Computed values

| formula | symmetry | system | expt. | functional | result |
|---|---|---|---|---|---|
| LiNbO3-type MgTiO3 | - | - | MgTiO3 (R-3): bulk modulus = 161 GPa (single crystal, high-pressure single-crystal X-ray diffraction) | PET-OMat-S (machine-learned potential) | compression modulus 152 GPa |
| Ag2ZnGeTe4 | I-4 | sheared by +1.2% between the [100] and [001] axes | - | HSE | calculated minimum direct band gap 0.868 eV |
| Cu3Al | Pmm2 | - | - | MACE-MPA-0 (machine-learned potential) | cell volume per atom 13 Å³ per atom |
| LaScO3 | R-3 | - | LaScO3 (Pnma): band gap = 6.0 eV (onset of optical conductivity) | HISS | calculated bandgap 6.3 eV |
| Hf2Ge | I4/mcm | sheared by +1.5% between the [001] and [110] axes | - | r²SCAN | DOS within ~0.2 eV of E_F 0.326 states/eV per atom; strain energy 1.602 meV per atom; shear stress 1.790 GPa |
| LiInSeS | I2_12_12_1 | - | - | r²SCAN | density ρ 3.946 g/cm3; average nearest-neighbor distance 2.484 Å; a-axis length 5.784 Å; unit-cell edge length b 5.907 Å; c 11.47 Å; mean bond length between the In site and its 4 nearest neighbours 2.537 Å |
| Li2HfO3 | C2/m | - | Li2HfO3 (monoclinic, C2/c): formation enthalpy = -1774 kJ/mol (298 K) | GGA-PBEsol | E_form -2.8 eV per atom |
| Cs6B2SO5 | Pm | - | - | r²SCAN | highest zone-center phonon frequency of the computed cell 1329 cm-1; enthalpy of mixing ΔH_mix from the P63/m end members Cs3BO3 and Cs3BS3 2.685 meV per atom |